Calculated properties

ordered Si0.5Ge0.5 (No. 45), (1 0 0) face, 13.5 Å thick hydrogen-passivated film by DFT (PBEsol) => distance between the slab's top and bottom atomic planes, not counting H 11.35 Å, minimum pair distance r_min (H atoms omitted) 2.368 Å
tetragonal PbO by HSE06@PBE => calculated widest gap in the density of states around EF 2.013 eV, calculated electronic gap between occupied and empty levels 2.013 eV; vs experiment: band gap 1.9 eV (litharge (α, tetragonal))
TiCo (No. 221) by r2SCAN meta-GGA (remark: doubtful) => net spin moment 0.45 μB per atom
wurtzite ZnO (P63mc) by DFT (PBEsol) => volume per atom 11.8 Å3/atom; vs experiment: volume 11.80 Å³/atom (diffraction)
HfSiO4 (No. 4) by DFT (PBEsol) => ΔEf -3.01 eV atom⁻¹; vs experiment: HfSiO4 (hafnon (zircon structure), I41/amd): formation enthalpy -2050.6 kJ/mol (298 K, drop solution calorimetry)
Pt3TeSSe4 (Cm) by DFT (PBEsol) => density of states within about 0.2 eV of the Fermi energy 0.262 states/eV per atom
Ta5MoN6 (No. 162), neutral Ta vacancy defect (site 1 of 3), 36-atom host supercell, chemical potentials taken from the elemental phases by DFT (PBE) => energy of formation 1.68 eV
In2Si2O7 (C2/m), (110) surface, 5.1 Å film by PBE+D3(BJ) => surface formation energy 1.09 J m-2
ordered Ta0.5Nb0.5S2 (No. 8) by PBE+D3(BJ) => density of states within about 0.2 eV of the Fermi energy 0.753 states/eV per atom
ordered BTa0.5Nb0.5O4 (No. 119) by DFT (PBEsol) => harmonic mean of the directional hole effective masses 1.811 m_0, formation energy referenced to the I41/amd phases of BNbO4 and BTaO4 0.062 meV/atom
fcc In, (0 0 1) face, 9.2 Å thick by DFT-LDA => surface formation energy 0.49 J m-2; vs experiment: In (I4/mmm): mean surface energy 0.63 J/m² (generally measured just below melting point)
ordered Ge0.1Si0.9 (No. 8), neutral Si interstitial, Si-rich limit, 30-atom supercell by PET-OMAD-S (machine-learned potential) => energy of formation 3.36 eV
ordered In0.5GaAl0.5O3 (No. 146) by HSE06@PBE => calculated widest gap in the density of states around EF 4.003 eV, calculated electronic gap between occupied and empty levels 4.003 eV
ScTaPb2Ge2 (No. 5) by DFT (PBE) => average distance d_avg from Ge to the 10 nearest atoms 3.072 Å, average distance d_avg from Pb to the 10 nearest atoms 3.087 Å
ordered Ta0.5Nb0.5N (No. 36), Hf dopant on a Ta site, substituted fraction x = 1/8 by MACE-MPA-0 (machine-learned potential) => substitution energy -0.60 eV
MgBi2TiS6 (R3), Cd substituting for Bi (site 2 of 2), 1 in 6 by DFT (PBEsol) (remark: doubtful) => total spin moment per cell 0.265 μB, maximum local spin moment 0.018 μB